DFT results

formula, symmetry, case, method, remark, result, observed
Mo3Ru, Pm-3n, slab: large, RPBE, −2.08 eV on another face, O adsorption energy (RPBE) -1.40 eV, -
Nd3Si6N11, P4bm, -, r2SCAN meta-GGA, -, density 5.08 g cm⁻³; ΔE vs. competing phases -48 meV atom⁻¹, -
CuV2O6, Pbcn, -, HSE06 hybrid DFT, -, theoretical bandgap 3.68 eV, -
Sn3Sb2Te3, R3m, -, r2SCAN+rVV10, -, density 6.36 g cm⁻³; ΔE vs. competing phases 16 meV atom⁻¹; E_coh 3.10 eV atom⁻¹, -
ZnMoO4, I-4, -, r2SCAN meta-GGA, -, average volume per atom 25.0 Å^3/atom, ZnMoO4 (P-1): volume 14.27 Å³/atom (diffraction)
RbGaSi2S6, P1, -, r2SCAN meta-GGA, -, average volume per atom 23.7 Å^3/atom, -
Ba2Cu2ThS5, C2/m, -, r2SCAN meta-GGA, -, average volume per atom 24.0 Å^3/atom, "volume 23.49 Å³/atom (100 K, diffraction)"
Zn2In2GaAs3Te2, C2, -, r2SCAN+rVV10, -, bulk modulus B 58 GPa, -
CuNbSe2, Pnnm, -, r2SCAN+rVV10, -, net magnetic moment μ 0.00 μB/atom, -
Mg3ZnO4, I4/mmm, -, HSE06 hybrid DFT, -, frequency of the most intense IR-active phonon with the HSE06 hybrid functional 371 cm⁻¹; maximum IR mode intensity calculated with HSE06 2895 km/mol per formula unit; HSE06 total integrated infrared absorption intensity per unit volume 65.47 km/mol per Å³; HSE06-calculated ratio of the strongest infrared line's strength to the summed strength of all lines 59 %; highest Γ-point phonon frequency without LO–TO splitting (HSE06) 538 cm⁻¹, -
ScVO4, C2/m, -, r2SCAN meta-GGA, -, bulk modulus B 133 GPa, "ScVO4 (zircon, I41/amd): bulk modulus 178 GPa (300 K, high-pressure powder XRD)"
Ra2GeO4, Pnma, -, r2SCAN meta-GGA, -, bulk modulus B 67 GPa, -
LaYMgTeSe3, Pnma, -, r2SCAN meta-GGA, -, G 20 GPa; E 51 GPa, -
CrW2Mo2O15, P-1, -, r2SCAN+rVV10, -, average volume per atom 13.1 Å^3/atom, -
SrYSi2Te6, R3, -, r2SCAN+rVV10, -, G 6 GPa; E 16 GPa, -
ZnHfTa2O8, C2/c, -, DD-r2SCANH with spin-orbit coupling, -, DD-r2SCANH minimum direct gap minus fundamental gap 0.18 eV, -
LiMgInTeO6, Pna2_1, -, r2SCAN+rVV10, -, ΔEf -1.93 eV atom⁻¹, -
Mn5O8, P4_332, -, r2SCAN+U, -, bulk modulus B 147 GPa, -
ramsdellite TiO2, Pnma, -, r2SCAN+U, -, density 3.87 g cm⁻³; ΔE vs. competing phases 57 meV atom⁻¹, density 3.87 g/cm³ (TiO2-R (ramsdellite))
La5Nd3O12, I2_13, -, HSE06 hybrid DFT, -, average volume per atom 17.8 Å^3/atom, -
LiCu3, Pmmn, -, r2SCAN meta-GGA, -, bulk modulus B 103 GPa, -
LaC6, P6_3/mmc, -, GGA-PBEsol, -, average volume per atom 10.9 Å^3/atom, -
CsC7Bi3, P-6, -, "r2SCAN+rVV10, with faces that a learned potential relaxed and DFT didn't", -, "E_f (5 nm NP, from slabs relaxed by MLIP, not DFT) 0.080 eV atom⁻¹", -
HgAl4, Pmmn, -, r2SCAN meta-GGA, -, ΔEf 0.05 eV atom⁻¹, -
La8PtTa6MoO32, P1, -, r2SCAN meta-GGA, -, ΔEf -3.25 eV atom⁻¹, -
NaY7C4, P-6m2, -, r2SCAN meta-GGA, -, average volume per atom 23.7 Å^3/atom, -
HfTiO4, P2/c, -, r2SCAN meta-GGA, -, bulk modulus B 200 GPa, "HfTiO4 (columbite-type (alpha-PbO2), disordered cations, Pbcn): bulk modulus 147 GPa (ceramic, 300 K, high-pressure x-ray diffraction)"
Lu6ThPdGe2Si10, Pm, -, r2SCAN meta-GGA, -, average volume per atom 19.0 Å^3/atom, -
MgPt3, P6_3/mmc, -, r2SCAN meta-GGA, -, ΔEf -0.58 eV atom⁻¹, "MgPt3 (Pm-3m): formation enthalpy -178 kJ/mol (powder, 298 K, solution calorimetry in tin)"
Nb2MnFe2Si, Cmcm, -, r2SCAN meta-GGA, -, G 120 GPa; E 299 GPa, -
Ta2OsB2, Pmmn, -, GGA-PBEsol, -, ΔEf -0.59 eV atom⁻¹, -
Cd4B6O13, I-43m, -, r2SCAN meta-GGA, -, G 70 GPa; E 187 GPa, -